| compound | space group | case | expt. | functional | remark | result |
|---|---|---|---|---|---|---|
| Li9BiSb2 | Immm | +1.5% biaxial strain in the (001) plane, other dimensions held | - | GW (G₀W₀@r²SCAN) | - | calculated lowest direct band-gap energy E_dir 1.313 eV |
| WNb2MoAs4 | Pmm2 | - | - | SCAN | - | calculated band gap Eg 0.0 eV |
| K2YBiS4 | P2/m | - | - | vdW-DF3-opt2 | - | mean atomic volume 26 Å³ per atom |
| tetragonal SrTiO3 | I4/mcm | -3% biaxial strain in the (001) plane, other dimensions held | unstrained SrTiO3 (tetragonal perovskite, I4/mcm): static permittivity = 20000 (4 K, low-temperature saturation value, quantum paraelectric) | DFT (PBEsol) | doubtful | εs 249 |
| CuZnHgBSe4 | I-4 | - | - | HSE06 hybrid DFT | - | calculated band gap Eg 1.3 eV |
| moganite (SiO2) | - | -0.8% biaxial strain in the (010) plane | SiO2 (amorphous): electron mass = 0.5 m_e (film, tunnelling effective mass, thermally grown thin oxide, Fowler-Nordheim tunnelling) | DFT (PBEsol) | - | me* 0.50 m0 |
| WIrCu4 | F-43m | - | - | DFT (PBEsol) | - | Hill-averaged Poisson ratio 0.315; polycrystalline P-wave velocity 5.245 km/s; transverse sound velocity vt of the polycrystalline aggregate 2.725 km/s; θD from elastic constants 395.1 K |
| Zr2NbSb | P4/mmm | - | - | r2SCAN meta-GGA | - | E_f -0.5 eV/atom |
| Mg2SnSiAs4 | I-4 | - | - | BLYP+D3(BJ) | - | me* 0.10 m0 |
| C6H6N4O2 | P-1 | +3% biaxial strain in the (001) plane, other dimensions held | - | HISS | doubtful | me* 3.06 m0 |
| CdZn4Te5 | R-3m | - | - | HSE06 hybrid DFT | doubtful: it includes the strain energy of another functional's geometry | E_f -0.3 eV/atom |
| C10H4N2S2 | P2_1/c | - | - | PBEsol+D3 | - | calculated band gap Eg 1.9 eV |
| In4Al3Sb7 | R3m | -1.5% biaxial strain in the (0001) plane | - | MACE-MPA-0 (machine-learned potential) | - | mean atomic volume 33 Å³ per atom |
| In4AlPAs4 | Imm2 | - | - | r2SCAN meta-GGA | - | shear modulus (VRH average) 32.81 GPa; VRH Young's modulus 83.91 GPa; Hill-averaged Poisson ratio 0.279; Vickers hardness HV from an empirical formula 4.954 GPa; polycrystalline P-wave velocity 4.584 km/s |
| TaPd | P4/nmm | - | - | MS-PBEl | - | electronic density of states near the Fermi level (within about 0.2 eV) 0.502 states/eV per atom; average Fermi velocity 4.783 10⁵ m/s |
| CdZn3Se2Te2 | R3m | - | - | r2SCAN meta-GGA | - | me* 0.11 m0 |
| TlTaF8 | Amm2 | - | - | r2SCAN meta-GGA | - | median optical transition energy 10.15 eV |
| RhCo3P | Pm-3m | - | - | PET-OMat-S (machine-learned potential) | - | mean atomic volume 14 Å³ per atom |
| isoferroplatinum (FePt3) | - | at 10 GPa | FePt3 (Pm-3m) at ambient pressure: volume = 14.42 Å³/atom (diffraction) | MEAM (force field) | not the ground state | mean atomic volume 14 Å³ per atom |
| C18H4Cl4As4S4 | P-1 | -3% uniaxial strain along [001] | - | r²SCAN+D4 | - | me* 2.12 m0 |
| Ru5CoNi2 | I4/mmm | - | - | optB88-vdW | - | electronic density of states near the Fermi level (within about 0.2 eV) 1.218 states/eV per atom; spin polarization ratio near the Fermi energy -3.95 %; highest spin moment of any atom 1.123 μ_B |
| SrScAg2Ga2 | P-3m1 | +2.25% uniaxial strain along [0001] | - | r2SCAN meta-GGA | - | mean atomic volume 23 Å³ per atom |
| AuAgCl6 | P312 | +1.5% biaxial strain in the (0001) plane | - | PBEsol0 | doubtful | calculated lowest direct band-gap energy E_dir 1.919 eV |
| Cs2InH5 | P4/mmm | - | - | mTASK | doubtful: the differences between the cells may be largely numerical noise or rounding | hole eff. mass (directional harmonic avg.) 1.432 m0 |